First-principles data

* Si5C, thin film exposing the (11-20) face, thickness ≈ 7 Å, indexed as {110} in the underlying cubic cell, Sn substituted for the outermost Si: rSCAN calculated electronic band gap 0.00 eV
* cubic rubidium tetrahydridoborate [F-43m], (001)-oriented surface, 7.0-Å-thick slab: DFT-HSE06 calculated electronic band gap 6.69 eV
* rutile tin(IV) oxide, (100)-oriented surface, 11.9-Å-thick slab: DFT-PBE calculated electronic band gap 1.51 eV [measured: bulk SnO2 (P42/mnm): band gap = 3.6 eV (bulk)]
* Cu2SrSb2 [P4/nmm], (110)-oriented surface, 4.5-Å-thick slab: r2SCAN+SOC calculated electronic band gap 0.00 eV [measured: bulk Cu2SrSb2 (P4/nmm): band gap = 0 eV (a metal, no gap)]
* NbTaNa2O6 [P4/mmm]: revPBE calculated electronic band gap 1.80 eV
* trigonal tellurium: revPBE calculated electronic band gap 0.00 eV [measured: band gap = 0.33 eV (hexagonal)]
* Ag4BrCl3 [Pm-3m]: B3LYP calculated electronic band gap 2.46 eV
* Sn4PbSe5 [I4/mmm], (100)-oriented surface, 6.5-Å-thick slab: DFT-PBE calculated electronic band gap 0.00 eV
* Ti2TaHfO8 [Cmm2]: DFT-r2SCAN calculated electronic band gap 0.00 eV
* Y2CaTe4 [P2/m]: HSE06@PBE calculated electronic band gap 1.26 eV
* NbVC2 [R-3m]: BLYP calculated electronic band gap 0.00 eV
* palladium monosilicide [P2_13], (001)-oriented surface, 7.2-Å-thick slab: DFT-r2SCAN calculated electronic band gap 0.00 eV [measured: bulk PdSi (B31, Pnma): band gap = 0 eV (a metal, no gap)]
* NaCl-type magnesium selenide: DFT-HSE06 calculated electronic band gap 2.61 eV [measured: MgSe (zinc blende, F-43m): band gap = 4.05 eV (300 K)]
* NiAs-type magnesium telluride [P6_3/mmc], (10-10)-oriented surface, 7.2-Å-thick slab: DFT-HSE06 calculated electronic band gap 2.22 eV [measured: bulk MgTe (phase not stated): band gap = 3.49 eV]
* WMoPb2O8 [I-4]: HSE06@PBE calculated electronic band gap 4.18 eV
* magnesium metasilicate [C2/m]: HSE06@PBE calculated electronic band gap 6.33 eV [measured: MgSiO3 (enstatite, Pbca): band gap = 8.8 eV (300 K, normal-incidence specular reflectance)]
* AlGa2As3 [Imm2], (010)-oriented surface, 12.1-Å-thick slab: HSE06@PBE calculated electronic band gap 1.56 eV
* calcium dicarbide-II [C2/c], (010)-oriented surface, 4.1-Å-thick slab: DFT-r2SCAN calculated electronic band gap 3.82 eV
* SnTiPbBaO6 [F-43m]: PBE+U calculated electronic band gap 2.72 eV
* hafnium zirconate [Cmmm], (100)-oriented surface, 10.2-Å-thick slab: DFT-PBEsol calculated electronic band gap 2.55 eV
* rock salt rubidium fluoride, (001)-oriented surface, 17.2-Å-thick slab: DFT-HSE06 calculated electronic band gap 6.51 eV [measured: bulk RbF (Fm-3m): band gap = 10.3 eV]
* AlAs, (110) film, about 14 Å thick, with P for the outermost As: DFT-HSE06 calculated electronic band gap 1.51 eV
* β-NbNO: HSE06@PBE calculated electronic band gap 3.05 eV [measured: NbNO (P21/c): band gap = 2.1 eV (film)]
* barium zinc oxysulfide [Cmcm]: optB88-vdW calculated electronic band gap 2.30 eV [measured: band gap = 3.9 eV (powder, diffuse reflectance)]